We ran rVV10 on SnVS4 [P-3m1] and found that its ρ is 3.952 g/cm^3, its mean nearest-neighbour distance is 2.509 Å, its cell parameter a is 3.550 Å, its cell length c is 11.47 Å and its average nearest-neighbor distance at the 6-coordinate Sn site is 2.572 Å.
When MoNi3 [Pmmm] is calculated with r2SCAN, the incompressibility is 244 GPa.
We ran SevenNet-l3i5 (machine-learned potential) on FLiPbTe [P4/nmm] and found that its ΔEf is -1.34 eV/atom.
When Fe₅Nb₄Sc [P4/mmm] is calculated with vdW-DF2, the total magnetic moment per atom is 0.28 Bohr magnetons per atom.
We ran SevenNet-l3i5 (machine-learned potential) on AgPt₃ [Pmm2] and found that its ΔEf is 0.03 eV/atom.
When BaI₄V [P2/m] is calculated with rev-vdW-DF2, the atomic volume is 39.9 Å^3/atom.
When C₄H₃BrN₂ [P2₁/c] (at a pressure of 2 GPa) is calculated with r2SCAN+D3(BJ), the cell parameter a is 5.969 Å, the b is 12.05 Å, the cell length c is 6.613 Å, the ρ is 2.444 g/cm^3, the mean nearest-neighbour distance is 1.243 Å and the minimum first-shell coordination distance d_min of N is 1.329 Å. In the lab, C4H3BrN2 (P21/c) shows a = 6.137 Å (single crystal, 193 K, single-crystal X-ray diffraction, on the paper's own axes).
When AlN₂Sc [Pca2₁] is calculated with LDA, the average electron effective mass is 0.77 m₀.
When Cd₃CeLaPb₃ [P4̄m2] (biaxially strained by -1.2% in the (100) plane) is calculated with PBEsol, the atomic volume is 25.7 Å^3/atom.
We ran HSE06 on TiSn2S6 [P-31m] and found that its theoretical electronic band gap is 0.99 eV.
We ran PET-MAD-S 1.6 (machine-learned potential) on AlAuTa₂ [I4/mmm] and found that its polycrystalline shear modulus in the Voigt-Reuss-Hill approximation is 54.73 GPa, its VRH-averaged elastic modulus E is 149.5 GPa, its C11 is 222.5 GPa, its C12 is 206.9 GPa, its C13 is 128.2 GPa and its C33 is 294.3 GPa.
When Co₂GaPd₂Sb [P6̄m2] is calculated with MACE-MPA-0 (machine-learned potential), the incompressibility is 152 GPa.
We ran HSE06@PBE on MgZn2O3 [I-4m2] (+1% biaxial strain in the (110) plane) and found that its theoretical minimum vertical band gap is 3.183 eV. Experiment gives MgZn2O3 (alloy, P63mc) a band gap of 3.99 eV (film, optical transmission).
We ran MACE-MPA-0 (machine-learned potential) on Fe₄Pt₃ [I4/mmm] and found that its atomic volume is 13.8 Å^3/atom.
When Cl₆Cs₂InLi [Fm3̄m] is calculated with PBEsol, the atomic volume is 26.6 Å^3/atom. Measurements on Cl6Cs2InLi (R-3m) find a volume of 28.02 Å³/atom (diffraction).
We ran PET-OMAD-S+D3(BJ) (machine-learned potential) on AuCl₄Na₅ [C2/m] and found that its polycrystalline shear modulus in the Voigt-Reuss-Hill approximation is 14.67 GPa, its VRH-averaged elastic modulus E is 37.23 GPa, its VRH Poisson's ratio is 0.269, its polycrystalline longitudinal elastic wave velocity vl is 3.646 km/s, its aggregate shear-wave velocity VS is 2.050 km/s and its Debye temperature from elastic wave velocities is 243.9 K.